r2SCAN run on indium(II) sulfide (space group F-43m), 1.5 GPa finished: V/N = 30 A^3/atom; vs experiment: InS (Pnnm) at ambient pressure: volume = 23.29 Å³/atom (diffraction)
MACE-MPA-0 (machine-learned potential) run on Lu5FeAg4 (space group P4/mmm) finished: V/N = 22 A^3/atom
EAM (force field) run on Ta3Ni (space group Pm-3n) finished: V/N = 17 A^3/atom
PBEsol run on Pd2In3 (space group P-3m1), -2.4% isotropic strain within the (0001) plane finished: V/N = 19 A^3/atom
HSE06+D3 run on WSSe (space group P3m1), +0.75% isotropic strain within the (0001) plane finished: V/N = 19 A^3/atom
HSE03 run on TaSiGe (space group P3112), under uniaxial strain of -2.4% in the [0001] direction finished: V/N = 15 A^3/atom
r2SCAN run on Sr3Au2Fe2O5Se2 (space group I4/mmm) finished: V/N = 16 A^3/atom
rev-vdW-DF2 run on HfZrTi2Te8 (space group P2/m), -0.75% uniaxial strain along [100] finished: V/N = 28 A^3/atom
HSE06 run on Cs2NaCoC6N6 (space group Fm-3m), +2.4% isotropic strain within the (001) plane finished: V/N = 21 A^3/atom
PET-MAD-S 1.6+D3(BJ) (machine-learned potential) run on cubic KCdF3 (space group Pm-3m) finished: V/N = 17 A^3/atom; vs experiment: KCdF3 (Pnma): volume = 16.13 Å³/atom (diffraction)
PET-MAD-S 1.6 (machine-learned potential) run on In2TaNbO8 (space group P2), -1.2% isotropic strain within the (010) plane finished: V/N = 12 A^3/atom
r2SCAN+D3(BJ) run on C4Cl3CoO4Sn (space group R3) finished: V/N = 20 A^3/atom
PBEsol run on Co5Al (space group P-62m) finished: V/N = 11 A^3/atom
PET-OMat-S (machine-learned potential) run on FeCu2Ga3 (space group P4/mmm) finished: V/N = 13 A^3/atom
MACE-MPA-0 (machine-learned potential) run on Ru2In3Pb (space group Fmmm) finished: V/N = 22 A^3/atom
MACE-MPA-0 (machine-learned potential) run on Co3FePdNi3 (space group P4mm) finished: V/N = 12 A^3/atom